Calculations on scandium indium gallium nitride (ScInGa₂N₄) (space group #166) (under biaxial strain of +1.2% in the (0001) plane) with PET-OMAD-S (machine-learned potential) yield an average volume per atom of 11 Å^3/atom. With HSE, we obtain for lutetium molybdenum nitride (LuMoN₃) (space group #40) an average volume per atom of 14 Å^3/atom. Calculations on YSc3InN5 (space group Imm2) with PET-OMAD-S (machine-learned potential) yield a B0 of 185 GPa. With GGA-PBEsol, we obtain for strontium zinc silicide (Sr₂ZnSi₃) (space group #8) an enthalpy of formation of -0.4 eV/atom. With r2SCAN+rVV10, we obtain for Sr3CuAg2As3 (space group R32) (-3% biaxial strain in the (10-10) plane) an average volume per atom of 23 Å^3/atom. Calculations on gallium aluminum nitride (GaAl₃N₄) (space group #166) (+1.5% [1-100] uniaxial strain) with GGA-PBEsol yield an average volume per atom of 9 Å^3/atom. Calculations on AlB (space group R3m) with r²SCAN yield a resistivity–mean free path product in the basal plane of 10.71 10⁻¹⁶ Ω m² and an out-of-plane (c-axis) ρλ product of 7.854 10⁻¹⁶ Ω m². Calculations on indium tin antimonide (In₄SnSb) (space group #123) with r²SCAN yield a crystal density of 7.171 g/cc, an average nearest-neighbor distance ⟨dNN⟩ of 3.274 Å, an a-axis length of 4.025 Å, a unit cell dimension c of 10.00 Å and a mean bond length between the In site and its 10 nearest neighbours of 3.308 Å. In the lab, Mg3BN3 (P63/mmc) shows a volume of 12.46 Å³/atom (diffraction). Calculations on Mg₃BN₃ (space group #176) with DFT-LDA yield an average volume per atom of 10 Å^3/atom. Calculations on intermetallic NbZr₃Ga₂ (space group #42) with r²SCAN yield an average volume per atom of 19 Å^3/atom. Calculations on Ba2NiLi (space group R3m) with MVS yield a density of states within about 0.2 eV of the Fermi energy of 1.012 states/eV per atom and a Fermi-surface average of vF of 2.618 10⁵ m/s. With N12, we obtain for AgMnInS3 (space group P1) an average volume per atom of 22 Å^3/atom. With PET-OMat-S (machine-learned potential), we obtain for In₄P₂AsSb (space group #156) a C44 of 19.70 GPa, a Voigt-Reuss-Hill Poisson ratio ν_VRH of 0.295, a Vickers hardness predicted by an empirical model of 3.373 GPa, a longitudinal sound velocity vl (polycrystalline) of 3.911 km/s, a transverse wave speed cT in a polycrystalline solid of 2.108 km/s and a Debye temperature ΘD from the average sound velocity of 226.4 K. With PET-MAD-S 1.6 (machine-learned potential), we obtain for TlZnF3 (space group Pm-3m) a B0 of 81 GPa. Calculations on TaMn3S8 (space group R-3m) with rVV10 (remark: doubtful: the cell and its end members may not have kept one structure) yield an E_mix (ref. MnS₂ and TaS₂, both R-3m) of 2.031 meV per atom. Calculations on indium gallium aluminum nitride (InGa₃AlN₅) (space group #160) with GGA-PBEsol yield an enthalpy of formation of -0.6 eV/atom. With r²SCAN, we obtain for intermetallic MoRhPt (space group #107) (remark: doubtful) a phonon-limited basal-plane resistivity at 300 K of 8.778 μΩ cm, a phonon resistivity ρph parallel to c at T = 300 K of 27.28 μΩ cm, an EPC constant λ of 0.467 and an electron mean free path at 300 K of 7.503 nm. With r2SCAN+SOC, we obtain for indium mercury bismuth phosphide (InHgBi₂P₂) (space group #6) an average volume per atom of 26 Å^3/atom. Calculations on TiNbMoCu (space group F-43m) with HSE yield an average volume per atom of 15 Å^3/atom. With HSE, we obtain for InAl₃P₂Sb₂ (space group #115) an electron effective mass m* of 0.31 mₑ. With MN12-L, we obtain for B₂CSe (space group #122) an electron effective mass m* of 0.32 mₑ. With SCAN+rVV10, we obtain for intermetallic TaRuBi (space group #216) an enthalpy of formation of -0.1 eV/atom. With GGA-PBEsol, we obtain for PdSnBi2 (space group Cmmm) (on the lattice of PdSnSb2) a density of states within about 0.2 eV of the Fermi energy of 0.528 states/eV per atom. Calculations on cobalt manganese nickel boride (Co₂MnNiB₂) (space group #42) ([001], [100] shear strain component = +2.25%) with GGA-PBEsol yield a density of states within about 0.2 eV of the Fermi energy of 0.996 states/eV per atom, a DOS spin polarization near EF of -40.19 %, a largest local spin magnetic moment μ_spin of 2.299 μB, an elastic strain energy of 1.615 meV per atom and a shearing stress of 2.681 GPa.